With PET-OMat-S (machine-learned potential), we obtain for the (100) surface of MgNi2AgGe2 (space group Pmn21) (6.1 Å film) a surface energy of 1.00 J/m2.

With GGA-PBEsol, we obtain for the (11-20) surface of θ-TaN (space group P-6m2) (8.8 Å film) a density of states within about 0.2 eV of the Fermi level of 0.503 states/eV per atom.

With HSE03, we obtain for the (0001) surface of hexagonal-diamond Ge (space group P6_3/mmc, hexagonal) (slab thickness 16.5 Å, H-passivated) a theoretical smallest direct gap of 0.535 eV.

With GGA-PBE, we obtain for the (110) surface of tetragonal Hf2CN (space group P4/mmm, tetragonal) (film 9.1 angstroms in thickness) a density of states within about 0.2 eV of the Fermi level of 0.180 states/eV per atom.

With GGA-PBE, we obtain for the (100) surface of monoclinic ZnSnO3 (space group C2/m, monoclinic) (film 18.9 angstroms in thickness) an electron affinity of 5.51 eV.

With r²SCAN, we obtain for arsenic-site tin in rhombohedral Sr3As2O8 (space group R-3m, rhombohedral) (1-in-4 replacement) a net spin moment of the cell of 1 μB and a largest spin moment on one atom of 0.305 μB.

With PBE+D3(BJ), we obtain for the neutral selenium vacancy (site 1 of 3) in trigonal Mo4S4Se3Te (space group P3m1, trigonal) (36-site supercell) a largest spin moment on one atom of 0.000 μB.

Calculations on indium-site lead in a sheet of InGaSSe (1-in-9 replacement) with GGA-PBEsol yield a theoretical widest gap near the Fermi level of 1.074 eV and a theoretical gap between filled and empty levels of 0.000 eV.

With GGA-PBEsol, we obtain for monoclinic Si3Ge3N8 (space group C2, monoclinic) a static dielectric constant of 10.6.

With SevenNet-0 (machine-learned potential), we obtain for monoclinic Ge3CSi6 (space group Cm, monoclinic) a shear modulus (Hill average) of 35.73 GPa, a Young's modulus (Hill average) of 92.84 GPa and a highest zone-centre vibration of the computed cell of 616.9 cm⁻¹.

Calculations on the (11-20) surface of CdIn4As4S (space group R3m) (4.3 Å film) with HSE yield a theoretical band gap of 2.16 eV.

Calculations on TiTaSi4 (space group P21/m) with WC yield a density of states within about 0.4 eV of the Fermi level of 0.412 states/eV per atom.

With r²SCAN+rVV10, we obtain for neutral antisite titanium on the zirconium sublattice in orthorhombic ZrTiN (space group Pmn2_1, orthorhombic) (24-site supercell) a density of states within about 0.4 eV of the Fermi level of 0.490 states/eV per atom.

Calculations on tetragonal LaRu2As2 (space group I4/mmm, tetragonal) with r²SCAN yield a density of states within about 0.4 eV of the Fermi level of 0.501 states/eV per atom.

Calculations on cubic diamond (C) with optB88-vdW yield a volume of 5.7 Å³/atom. In the lab, it shows a volume of 5.67 Å³/atom (293 K, diffraction).

With GGA-PBE, we obtain for the (001) surface of orthorhombic Ti3CN2 (space group Immm, orthorhombic) (film 4.5 angstroms in thickness) a surface energy of 2.77 J/m2.